Simulation summary

crystal & symmetry & system & observed & functional & result \\
\hline
LaGa2 & P6/mmm, #191 & - & formation enthalpy = -207 kJ/mol (298.15 K, liquid gallium solution calorimetry) & DFT (PBEsol) & ΔH_f -0.72 eV/atom \\
HfCoGe2 & Pbam, #55 & - & - & DFT (PBEsol) & net spin moment 0.00 μB/atom \\
NbPtGe (210) & Pnma, #62 & - & - & r2SCAN meta-GGA & E_vac − E_F 4.68 eV \\
Th3Pd2Si4 & C2/m & - & - & r2SCAN meta-GGA & bulk modulus 128 GPa \\
Ba3Bi2Se6 & C2/m, #12 & - & - & HSE06 hybrid DFT & calculated direct gap E_g^dir 1.28 eV; calculated band gap including spin-orbit coupling 0.87 eV \\
Bi2AsS2 & C2/m, #12 & - & - & G0W0@r2SCAN & calculated E_g^QP (G₀W₀) 0.69 eV \\
InTi4N3 (10-12) & P6_3/mmc, #194 & - & - & r2SCAN meta-GGA & surface energy γ 1.94 J m⁻² \\
Mg4As2S & I-42d, #122 & - & - & HSE06 hybrid DFT & ΔH_f -0.84 eV/atom \\
Na2AuSb & Cmcm, #63 & Va_Au^{0} center, at the Au-rich extreme & - & r2SCAN+rVV10 & formation energy E_f 1.25 eV \\
Ra2Ru3O8 & C2/m & - & - & r2SCAN meta-GGA & crystallographic density D_x 7.26 g/cc; formation energy ΔE_cp relative to the most competing phases 82 meV atom⁻¹; E_coh per atom 5.14 eV/atom \\
ZrWTc2 & Fm-3m & (331) surface & - & r2SCAN meta-GGA & E_vac − E_F 3.99 eV \\
orthorhombic Cd2SnO4 & - & - & - & r2SCAN meta-GGA & position of the hole polaron level relative to the valence band edge 0.48 eV; stabilisation energy of the self-trapped hole relative to the delocalised hole 0.16 eV \\
KGaTe2 (110) & I-42d, #122 & - & - & the study of adsorption in HSE06+D4 (starting from r2SCAN's structures) & ΔE_ads(CO) at the HSE06-D4 level -0.24 eV \\
Ag2Te3S & P2_1/c, #14 & - & - & HSE06 hybrid DFT & calculated energy gap 0.92 eV \\
o-HfO2 & Pca2_1, #29 & - & HfO2 (monoclinic, P21/c): cohesive energy = 7.81 eV per atom (atomization enthalpy at 298 K, thermochemical cycle); HfO2 (tetragonal, P42/nmc): density = 10.1 g/cm³ & r2SCAN meta-GGA & crystallographic density D_x 10.47 g/cc; formation energy ΔE_cp relative to the most competing phases 20 meV atom⁻¹; E_coh per atom 7.80 eV/atom \\
Nb36MnSi23 & Pmm2, #25 & - & - & DFT (PBEsol) & net spin moment 0.00 μB/atom \\